DFT (r2SCAN) run on O3 Si1 Sr1 (Pna2_1) finished: incompressibility = 63 GPa [experiment: O3 Si1 Sr1 (Pm-3m): bulk modulus 211 GPa (diamond-anvil cell P-V data)]
DFT (r2SCAN) run on Al1 Zn1 Zr2 (P4/mmm) finished: incompressibility = 109 GPa
DFT (r2SCAN) run on α-U finished: incompressibility = 161 GPa [experiment: bulk modulus 121 GPa (polycrystal, 298 K, as cast)]
DFT (r2SCAN) run on La2Ir4GeSb3 (P-4m2) finished: incompressibility = 148 GPa
DFT (r2SCAN) run on LaRu2SiP (I4mm) finished: incompressibility = 127 GPa
DFT (r2SCAN) run on EuPt2 (Fd-3m) finished: incompressibility = 146 GPa
DFT (r2SCAN) run on Y3RhGa5 (P-62m) finished: incompressibility = 94 GPa
DFT (r2SCAN) run on B1 N1 Ru1 Y1 (P4/nmm) finished: incompressibility = 210 GPa
DFT (r2SCAN) run on Al1 Ge4 La2 Zn3 (P-4m2) finished: incompressibility = 75 GPa
DFT (r2SCAN) run on YTa2Al4 (I4/mmm) finished: incompressibility = 129 GPa
DFT (r2SCAN) run on La3 O7 Ta1 (Cmmm) finished: incompressibility = 148 GPa
DFT (r2SCAN) run on Al1 B3 O7 Sr1 (Cmme) finished: incompressibility = 198 GPa
r2SCAN+U run on Co7(TeO3)4Br6 (C2/c) finished: incompressibility = 33 GPa
DFT (r2SCAN) run on Gd1 Ni2 (Fd-3m) finished: incompressibility = 125 GPa
DFT (r2SCAN) run on Ba3Ta5O15 (P4/mbm) finished: incompressibility = 188 GPa
DFT (r2SCAN) run on Rh2 Si2 Sm1 (I4/mmm) finished: incompressibility = 159 GPa